| Crystal | Space group | Case | Theory | Remark | Mean atomic volume [Å³/atom] | experiment |
|---|---|---|---|---|---|---|
| Pb2Cd3ZnSe6 | P4/mmm | at 1.5 GPa | PBEsol | - | 23.3 | - |
| Li4Cl3Br | No. 65 | -1% uniaxial strain along [100] | revPBE | - | 19.0 | - |
| HfPtSi | No. 62 | +2.4% biaxial strain in the (001) plane | PBEsol | - | 16.2 | unstrained HfPtSi (Pnma): volume 15.91 Å³/atom (diffraction) |
| Fe4Co2PtNi | C2/m | -1% biaxial strain in the (001) plane | PBE | - | 11.9 | - |
| PbGe4Si7 | No. 8 | - | PBEsol | - | 22.2 | - |
| KPb2AsF2 | No. 187 | at 2 GPa | PBEsol | - | 21.9 | - |
| eta2-AlCu | - | +1% biaxial strain in the (001) plane | PBEsol | - | 13.8 | unstrained AlCu (C2/m): volume 14.03 Å³/atom (diffraction) |
| Ga5AlP4As2 | No. 8 | -3% biaxial strain in the (100) plane | PET-OMat-S+D3(BJ) (machine-learned potential) | - | 20.3 | - |
| antifluorite Mg2Sn | - | - | PBEsol | - | 25.7 | volume 25.73 Å³/atom (diffraction) |
| WMo3S4Se4 | No. 6 | - | GFN1-xTB (tight binding) | doubtful: it relaxed to a cell whose proportions differ from the given one's by over 8% | 18.6 | - |
| AuGa2 | No. 123 | - | PET-OMat-S (machine-learned potential) | - | 19.2 | AuGa2 (Fm-3m): volume 18.57 Å³/atom (diffraction) |
| BaCaZr2O6 | No. 123 | - | PET-OMat-S (machine-learned potential) | - | 14.7 | - |
| elpasolite Cs2LiYCl6 | Fm-3m | - | WC | - | 28.0 | volume 28.82 Å³/atom (diffraction) |
| Sn4SiGe3 | No. 8 | +1.5% biaxial strain in the (001) plane | PW91 | - | 30.2 | - |
| Pd2NiSi6 | Immm | - | PBE | - | 15.4 | - |
| Ir2GeSi | No. 31 | - | PBEsol | - | 14.7 | - |